{"compound": "D03 GaFe₃", "space_group": "Fm3̄m, no. 225", "method": "GGA-PBE", "volume per atom [A^3/atom]": 11.9, "lab value": "GaFe3 (Pm-3m): volume = 12.67 Å³/atom (diffraction)"}
{"compound": "Yb2Ti2O7", "space_group": "Fd-3m", "method": "r²SCAN", "volume per atom [A^3/atom]": 11.4, "lab value": "volume = 11.48 Å³/atom (293 K, diffraction)"}
{"compound": "AlNiY", "space_group": "P6̄2m, no. 189", "method": "MACE-MPA-0 (a learned potential that was trained on PBE), at its own relaxed structure and not DFT's", "volume per atom [A^3/atom]": 18.4}
{"compound": "Sn₂LiAs₂", "space_group": "R3̄m, no. 166", "method": "GGA-PBEsol", "volume per atom [A^3/atom]": 22.8}
{"compound": "Mo₂Bi₂O₉", "space_group": "P2₁/c, no. 14", "method": "r2SCAN+rVV10", "volume per atom [A^3/atom]": 14.5, "lab value": "volume = 14.81 Å³/atom (diffraction)"}
{"compound": "Hg₃Cs₂I₈", "space_group": "Cm, no. 8", "method": "AM05", "remark": "it relaxed far from the starting structure", "volume per atom [A^3/atom]": 53.0, "lab value": "volume = 45.23 Å³/atom (294 K, diffraction)"}
{"compound": "AuNb₃", "space_group": "Pm3̄n, no. 223", "method": "SCAN", "volume per atom [A^3/atom]": 17.5, "lab value": "volume = 17.73 Å³/atom (diffraction)"}
{"compound": "zvyagintsevite (PbPd₃)", "method": "B3LYP", "volume per atom [A^3/atom]": 17.9, "lab value": "volume = 16.16 Å³/atom (diffraction)"}
{"compound": "NaCl-type potassium bromide", "method": "optB88-vdW", "volume per atom [A^3/atom]": 35.3, "lab value": "volume = 35.69 Å³/atom (diffraction)"}
{"compound": "KInSe2", "space_group": "C2/c", "method": "r2SCAN+rVV10", "volume per atom [A^3/atom]": 31.2, "lab value": "volume = 31.17 Å³/atom (diffraction)"}
{"compound": "antiperovskite tetrairon nitride", "method": "MACE-MPA-0 (a learned potential that was trained on PBE), at its own relaxed structure and not DFT's", "volume per atom [A^3/atom]": 10.8, "lab value": "Fe4N (P-43m): volume = 10.89 Å³/atom (diffraction)"}
{"compound": "olivine cadmium orthogermanate", "method": "SCAN", "volume per atom [A^3/atom]": 13.7, "lab value": "volume = 13.54 Å³/atom (diffraction)"}
{"compound": "BaPd(IO3)4", "space_group": "P1", "method": "revPBE+D3", "volume per atom [A^3/atom]": 16.7, "lab value": "volume = 16.60 Å³/atom (293 K, diffraction)"}
{"compound": "Sn₄Ba₈S₁₅", "space_group": "Pca2₁, no. 29", "method": "r2SCAN+D3", "volume per atom [A^3/atom]": 28.8}
{"compound": "V₃BiPb₃O₁₂", "space_group": "Cc, no. 9", "method": "rev-vdW-DF2", "volume per atom [A^3/atom]": 16.6}
{"compound": "matlockite-type bismuth oxyiodide", "method": "rVV10", "volume per atom [A^3/atom]": 25.6, "lab value": "volume = 24.16 Å³/atom (diffraction)"}